Si51Se (R3, no. 146)
functional: r2SCAN
magnetic moment per atom: 0.00 μB/atom

ATS-type AlPO4 molecular sieve at 6 bar and 310 K
functional: PBE-D3(BJ)
lattice energy relative to the quartz form: 10.2 kJ/mol per T

MgSc2O4 (Fd-3m, no. 227)
functional: r2SCAN
calculated smallest valence-to-conduction band separation at the same k-point: 4.46 eV

MoO3 (R3c)
functional: HSE06
calculated energy gap: 3.82 eV
observed: MoO3 (Pnma): band gap 2.9 eV (crystalline)

cubic rubidium magnesium chloride
functional: DD-r2SCANH with spin-orbit coupling
calculated energy gap: 7.97 eV

TiCoGa4Ge (P4/mmm, no. 123)
functional: PBE
density ρ: 6.91 g/cm3
ΔE vs. competing phases: 96 meV per atom
E_coh per atom: 3.75 eV/atom
D(EF): 0.47 per eV per atom

Ga2SnO4Cl2 (C2/m, no. 12)
functional: r2SCAN+rVV10
maximum eigenvalue of the hole effective-mass tensor: 9.41 m_0
energy separation between the highest and second-highest valence bands at the VBM k-point: 0.31 eV
closest approach in energy of the next band to the lowest conduction band in the vicinity of the CBM: 2.92 eV
minimum splitting between the top two valence bands near the VBM: 0.03 eV

BaPbHf2O6 (Amm2, no. 38)
functional: r2SCAN
density ρ: 9.17 g/cm3
E_coh per atom: 6.68 eV/atom

thallium oxychloride (P42/nmc, no. 137)
functional: r2SCAN+rVV10
magnetic moment per atom: 0.00 μB/atom

YNi (Pm-3m, no. 221), (110) face, spin-paired calculation
functional: PBE
specific surface energy: 1.07 J m⁻²

Y3InO6 (R3, no. 146), spin-paired calculation
functional: r2SCAN
calculated smallest valence-to-conduction band separation at the same k-point: 3.70 eV
observed: Y1.5In0.5O3 (alloy, Ia-3): band gap 4.7 eV (film, UV-vis transmission)

GaN: the GaN(10−10) surface with 1 Ga and 4 H added, structure 94a576
functional: r2SCAN
energy difference ΔE with respect to the starting configuration: -2.58 eV